DFT results

Q: What does DFT (PBEsol) give for ordered Zn₂Ge₀.₅Si₀.₅O₄ (space group I-4, no. 82) (+4.5% uniaxial strain along [100])?
A: The volume per atom is 11.8 Å^3/atom.

Q: What does DFT (PBE) give for AuIn₄ (space group Ccce, no. 68) (+1.5% biaxial strain in the (001) plane)?
A: The volume per atom is 26.4 Å^3/atom.

Q: What does DFT (PBEsol) give for GaAlAsSb (space group R3m)?
A: The volume per atom is 26.0 Å^3/atom.

Task: estimate the MACE-MPA-0 (machine-learned potential) result for C15 HfW₂ (space group Fd-3m, no. 227) (remark: without LO-TO splitting).
Answer: highest phonon wavenumber at q = 0 (without LO–TO splitting) 216 cm-1

Q: What does PET-OMat-S (machine-learned potential) give for ordered W₀.₅Mo₀.₅Co₃ (space group P-6m2, no. 187) (at 10 GPa)?
A: The volume per atom is 11.1 Å^3/atom.

Task: estimate the DFT (r2SCAN) result for Fe₂Ge₂O₇ (space group C2/m, no. 12).
Answer: net spin moment 0.00 μB per atom

Task: estimate the DFT (LDA) result for beta-SiC.
Answer: computed electronic band gap 1.34 eV
Experimentally, it has a band gap of 2.2 eV (3C, 298 K).

Task: estimate the DFT (PBEsol) result for HfZrO4 (space group P-4m2) (+0.8% uniaxial strain along [001]).
Answer: volume per atom 11.0 Å^3/atom

Task: estimate the optB88-vdW result for NiAs-type NiBi (+2% uniaxial strain along [0001]).
Answer: volume per atom 20.0 Å^3/atom

Task: estimate the DFT (PBEsol) result for ordered Sn₀.₁Si₀.₄Ge₀.₅ (space group Cm, no. 8) (+2.4% uniaxial strain along [001], other dimensions held) (remark: doubtful: the gap is so narrow that the bands may be inverted).
Answer: hole effective mass (harmonic mean over directions) 0.089 m_e

Q: What does DFT (PBE) give for ferroelectric LiNbO₃ (+1.2% uniaxial strain along [0001]) (remark: doubtful)?
A: The electron effective mass is 1.15 m_e.

Task: estimate the non-SCC DFTB (tight binding) result for SiO₂ (space group I4₁/amd, no. 141) (-1.6% uniaxial strain along [100]).
Answer: volume per atom 8.1 Å^3/atom
Experimentally, unstrained SiO2 (P3221) has a volume of 12.54 Å³/atom (diffraction).

Task: estimate the DFT (LDA) result for KMnSb (space group P4/nmm, no. 129).
Answer: computed minimum direct band gap 0.518 eV

Q: What does MACE-MPA-0+D3(BJ) (machine-learned potential) give for AgO₄I (space group I-42m, no. 121) (+0.5% biaxial strain in the (001) plane)?
A: The energy difference ΔE with respect to the unstrained lattice is 0.092 meV atom⁻¹ and the mean in-plane stress (negative in compression) is 0.191 GPa.

Q: What does DFT (r2SCAN) give for an isolated sheet of VS₂ (remark: doubtful)?
A: The mean in-plane stiffness (2D Young's modulus) is 81.45 N/m and the maximum spin magnetic moment on a single atom is 1.188 μ_B.

Q: What does DFT (PBEsol) give for Ce₂YScO₆ (space group P3m1, no. 156) (at 6 GPa)?
A: The volume per atom is 13.0 Å^3/atom.